Benchmark for ABW-type CsZnPO4 (P21/c)

### Volume
| source | value | notes |
|---|---|---|
| lab | 16.50 Å³/atom | diffraction |
| DFT-r2SCAN | 16.64 Å³/atom | calculated |